SnSi2Ge3 [I-4m2] by PET-OMat-S (machine-learned potential) => atomic volume 24.4 Å³/atom
Pb3SiO8 [C2/m] by DFT (PBEsol) => atomic volume 12.2 Å³/atom
cesium strontium fluoride CsSrF3 [Pm-3m] by MACE-MPA-0 (machine-learned potential) => atomic volume 22.6 Å³/atom
AlB2-type TaB2 [P6/mmm] by MACE-MPA-0 (machine-learned potential) => atomic volume 9.2 Å³/atom [lab value: volume 8.90 Å³/atom (diffraction)]
lithium copper titanium sulfide LiCuTi4S8 [F-43m], +1% uniaxial strain along [111] by DFT (PBE) => atomic volume 18.4 Å³/atom
mercury gallium tin oxide HgGaSn2O6 [R3], +3% biaxial strain in the (0001) plane by DFT (PBEsol) => atomic volume 12.8 Å³/atom
wurtzite GaN [P63mc], -1% uniaxial strain along [0001] by DFT (PBE) => atomic volume 11.8 Å³/atom [lab value: unstrained GaN (P63mc): volume 11.52 Å³/atom (diffraction)]
titanium tantalum niobium nitride TiTa2NbN4 [P2/m] by PW91 => atomic volume 10.6 Å³/atom
Cd2Mg2Se3Te [Cm] by DFT (PBE) => atomic volume 29.9 Å³/atom
Mn3Fe3SnGe [P-6m2] by DFT (PBEsol) => atomic volume 12.3 Å³/atom
DyCr4Fe2Ga6 [Immm] by DFT (PBE) => atomic volume 14.7 Å³/atom
GeSi3O8 [C2], -0.8% biaxial strain in the (001) plane by PET-OMat-S (machine-learned potential) => atomic volume 15.1 Å³/atom
silver lead tin sulfide Ag2PbSnS4 [C2/m] by PET-MAD-S 1.6 (machine-learned potential) => atomic volume 21.3 Å³/atom
CsCuCoF5 [C2/c] by PBE+U => atomic volume 16.6 Å³/atom
moissanite-6H (SiC), started as P63mc (form 1) by AM05 => atomic volume 10.4 Å³/atom [lab value: volume 10.36 Å³/atom (6-layer polytype, diffraction)]
platinum nickel silicide PtNiSi4 [R-3m], at 2.5 GPa by MACE-MPA-0 (machine-learned potential) => atomic volume 14.8 Å³/atom
CaCdZn6S8 [P-42m] by r2SCAN meta-GGA => atomic volume 21.5 Å³/atom
Cu2InAlO4 [C2/m], -0.5% biaxial strain in the (001) plane by DFT (PBEsol) => atomic volume 11.7 Å³/atom
In3AlAs3Bi [R3m] by DFT (PBEsol) => atomic volume 29.1 Å³/atom
cobalt nickel silicide Co3NiSi4 [R3], +3% biaxial strain in the (0001) plane by DFT (PBE) => atomic volume 11.4 Å³/atom
lead zirconium titanium oxide Pb2ZrTiO6 [I4mm] by PET-OMAD-S (machine-learned potential) => atomic volume 13.3 Å³/atom
Pb2HfRuO6 [P4/mmm] by SevenNet-l3i5 (machine-learned potential) => atomic volume 13.5 Å³/atom
NiVSe4 [Cmmm], at 5 GPa by DFT-LDA => atomic volume 17.8 Å³/atom
TiZn intermetallic [Pm-3m], at 9 GPa by PET-MAD-S 1.6 (machine-learned potential) => atomic volume 14.3 Å³/atom
In2NAs [R3m] by PET-OMAD-S (machine-learned potential) => atomic volume 21.3 Å³/atom
iron platinum arsenide FePtAs [P-62m] by DFT (PBE) => atomic volume 15.0 Å³/atom
TaMo2 intermetallic [P-3m1] by EAM (force field) => atomic volume 16.3 Å³/atom
titanium tungsten copper sulfide TiWCu2S4 [P3m1], at 1 GPa by MACE-MPA-0 (machine-learned potential) => atomic volume 15.6 Å³/atom
W3MoSi8 [C2/m], +3% biaxial strain in the (001) plane by DFT (PBEsol) => atomic volume 14.0 Å³/atom
hexagonal close-packed Ru by SevenNet-l3i5 (machine-learned potential) => atomic volume 13.9 Å³/atom [lab value: volume 13.55 Å³/atom (diffraction)]
iron gallium oxide Fe2GaO4 [Imma], +0.5% biaxial strain in the (100) plane by MACE-MPA-0 (machine-learned potential) => atomic volume 11.4 Å³/atom
NbWCN [R3m] by DFT (PBE) => atomic volume 10.9 Å³/atom